Calculated properties

As measured, TbPO4 (I41/amd) has a static permittivity of 8.5 (ceramic, microwave frequency). We ran r²SCAN+rVV10 on zircon-type TbPO₄ and found that its static k value is 8.3.
Experiment gives Ta2Mg4O9 (P-3c1) a static permittivity of 11.5 (powder, microwave dielectric measurement). When corundum-type Ta₂Mg₄O₉ is calculated with revPBE, the static k value is 13.8.
When MnMoO4 (C2/m) is measured, the static permittivity is 9.32 (polycrystal, 97% dense, microwave dielectric measurement). We ran r²SCAN+D3, with HSE06's ε∞ on wolframite-type MnMoO4 (P2/c) (remark: D3 may have made this false) and found that its static k value is 17.5.
As measured, MgF2 (P42/mnm) has a static permittivity of 5.1. We ran PBE+D3 on rutile MgF2 (P42/mnm) and found that its static k value is 5.5.
When Ta2NiBa3O9 (P-3m1) is measured, the static permittivity is 23 (perovskite, ceramic, microwave frequency). When trigonal Ta₂NiBa₃O₉ (P3̄m1) is calculated with BLYP, the static k value is 39.0.
In the lab, InBr (Cmcm) shows a static permittivity of 34.7. We ran r²SCAN0 on InBr (Cmcm) and found that its static k value is 53.4.
Experiment gives Sr2YbNbO6 (P21/c) a static permittivity of 31 (ceramic, microwave frequency). We ran B3LYP on Sr2YbNbO6 (P21/c) and found that its static k value is 33.5.
In the lab, Ba4NaSb3O12 (Im-3m) shows a static permittivity of 14.8 (cubic, at 1 MHz). We ran BLYP on cubic Ba₄NaSb₃O₁₂ (Im3̄m) and found that its static k value is 44.9.